We ran HSE06 on Ag2HgGeTe4 (I-4) and found that its calculated least direct gap is 0.57 eV, its calculated band gap with spin-orbit coupling is 0.30 eV, its density is 6.40 g/cm³ and its energy above competing phases is -14 meV/atom.
We ran r2SCAN on a (110)-oriented surface of tetragonal Zr3Rh (#121) and found that its surface energy is 1.67 J/m².
We ran HSE06 on 2H-MoTe2 and found that its calculated least direct gap is 1.43 eV and its calculated band gap with spin-orbit coupling is 1.06 eV. In the lab, it shows a smallest direct gap of 1.03 eV (room-temperature photoluminescence) and a band gap of 1.0 eV (indirect, bulk).
We ran r2SCAN on monoclinic Nb8TlC4 (#12) and found that its shear modulus is 93 GPa and its Young's modulus is 242 GPa.
When orthorhombic ZnAlPSe (#31) is calculated with r2SCAN+rVV10, the density is 3.94 g/cm³, the energy above competing phases is 5 meV/atom and the cohesive energy is 3.69 eV/atom.
We ran PBEsol on tetragonal ordered Cd0.5Zn0.5SiP2 (#82) (temperature: 300, grain: 20) and found that its lattice thermal conductivity along c at 300 K by the Boltzmann equation in PBEsol is 13.89 W/(m K).
We ran r2SCAN+rVV10 on the (211) surface of BeGeAs2 (I-42d) and found that its surface energy is 1.16 J/m².
We ran r2SCAN on Fe2Co2Al (R-3m) and found that its volume is 11.6 Å³ per atom.
When orthorhombic ScMoB4 (#51) (spin-orbit: if heavy) is calculated with r2SCAN, the resistivity at 300 K of a square wire 8 nm wide in r2SCAN, with any correction for spin-orbit coupling is 30.6 μΩ cm.
When orthorhombic RbCaZrF7 (#63) is calculated with Meep, on r2SCAN with the gap of HSE06, the efficiency of a flat lens's zone at 365 nm is 13.9 %.
We ran r2SCAN on tetragonal Zr3Si (#86) and found that its ratio of the second-greatest to the greatest of the three principal plasma energies is 0.80, its share of sunlight that a flat surface absorbs is 42 %, its transmittance of daylight through a film 10 nm thick is 25.5 %, its plasmonic quality −ε1/ε2 at 555 nm is 0.13, its reflectance at 555 nm is 53 % and its contrast of the reflectance between polarisations at 555 nm is 2 points.
When triclinic CrTi2O5 (#2) is calculated with r2SCAN+U, the free path beyond which half of the heat is carried at 300 K by the Boltzmann equation in r2SCAN+U is 60.2 nm and the share of the heat-carrying phonons' scattering that is by four-phonon collisions at 300 K by the Boltzmann equation in r2SCAN+U is 3.2 %.
We ran r2SCAN on Li3MgAu2 (C2/m) and found that its bulk modulus is 51 GPa.
We ran HSE06 on tetragonal CaCeV2O8 (#119) and found that its calculated least direct gap is 3.35 eV, its density is 4.18 g/cm³ and its energy above competing phases is -29 meV/atom.
We ran r2SCAN's bands fitted to HSE06's (with spin-orbit coupling) on trigonal CaI2 (#164) and found that its band gap of the bands used, in HSE06 with spin-orbit coupling is 4.06 eV.
When orthorhombic Li2CaBr4 (#65) is calculated with r2SCAN, the net moment is 0.00 μB per atom.
We ran r2SCAN on cubic SrRh2 (#227) and found that its root-mean-square Fermi velocity is 4.18 10⁵ m/s, its plasma frequency along a is 4.38 eV, its plasma frequency along b is 4.38 eV and its plasma frequency along c is 4.38 eV.
When monoclinic BiInS4 (#10) is calculated with r2SCAN+rVV10, the free path beyond which half of the heat is carried at 300 K by the Boltzmann equation in r2SCAN is 27.1 nm and the share of the heat-carrying phonons' scattering that is by four-phonon collisions at 300 K by the Boltzmann equation in r2SCAN is 8.0 %.
When orthorhombic Y11Mg9Ni4 (#65) is calculated with r2SCAN, at 300 K with vibrations, the volume at 300 K with vibrations by r2SCAN is 24.82 Å³ per atom.
When merenskyite (PdTe2) is calculated with vdW-DF3-opt2, the energy of formation is -0.34 eV per atom. In experiments on it, the formation enthalpy is -75.75 kJ/mol (298.15 K, solution calorimetry).
When rhombohedral La4P3Br (#166) is calculated with isotropic Eliashberg theory in r2SCAN, the superconducting temperature by isotropic Eliashberg theory is 0.6 K.
We ran DD-r2SCANH on tetragonal MgAl2SiN4 (#121) and found that its excess of the least direct gap over the band gap by DD-r2SCANH is 0.20 eV.
We ran G0W0 with spin-orbit coupling on Ba2Mg3F10 (C2/m) and found that its calculated band gap is 11.82 eV.
When Ta3GaC2 (P63/mmc) is calculated with r2SCAN, the mean ε2 of the transitions between bands from 800 to 2500 nm is 32.1, the mean absorption of a small sphere in water from 700 to 1350 nm is 2.8 μm² per μm³ and the mean absorption of a small sphere in water from 400 to 700 nm is 10.4 μm² per μm³.
When orthorhombic SrSc2Te4 (#62) is calculated with G0W0 with spin-orbit coupling, the calculated band gap is 1.30 eV.
When orthorhombic Y2ThNi (#62) is calculated with r2SCAN, the energy of formation is -0.20 eV per atom.
When In4SbP3 (Amm2) is calculated with r2SCAN+rVV10, the shear modulus is 30 GPa and the Young's modulus is 77 GPa.
When rhombohedral SrAl2Sb2O7 (#155) is calculated with r2SCAN+rVV10, the calculated band gap is 3.64 eV.
We ran derived from AMSET without the carriers' screening of phonons (r2SCAN's bands fitted to HSE06's, with spin-orbit coupling), and from the phonons' Boltzmann equation (r2SCAN+rVV10) on tetragonal Ga2TeSe2 (#109) and found that its peak figure of merit with holes at 300 K for the calculated lattice is 0.0246.
We ran Boltzmann equation in r2SCAN, with Na's mass set to 6.9 on ilmenite-type NaNbO3 (R-3) (temperature: 300, mass of: Na, mass: 6.9) and found that its mean lattice thermal conductivity at 300 K by the Boltzmann equation in r2SCAN, with one element's mass changed is 6.05 W/(m K), its lattice thermal conductivity in its best direction at 300 K by the Boltzmann equation in r2SCAN, with one element's mass changed is 7.45 W/(m K), its lattice thermal conductivity in its worst direction at 300 K by the Boltzmann equation in r2SCAN, with one element's mass changed is 3.25 W/(m K), its ratio of the best direction's lattice thermal conductivity to the worst's at 300 K by the Boltzmann equation in r2SCAN, with one element's mass changed is 2.29, its mean lattice thermal conductivity with one isotope of each element at 300 K by the Boltzmann equation in r2SCAN, with one element's mass changed is 6.05 W/(m K) and its mean width of the phonons, as a share of their frequency, at 300 K by the Boltzmann equation in r2SCAN, with one element's mass changed is 2.64 %.
We ran r2SCAN on CrB-type YSi (#63) and found that its energy of formation is -0.90 eV per atom. Measurements on it find a formation enthalpy of -135 kJ/mol (298 K).
We ran MPB, on r2SCAN with the gap of HSE06 on rhombohedral LaAlO3 (R-3c) and found that its shortest wavelength at which a waveguide's dispersion is anomalous is 526 nm.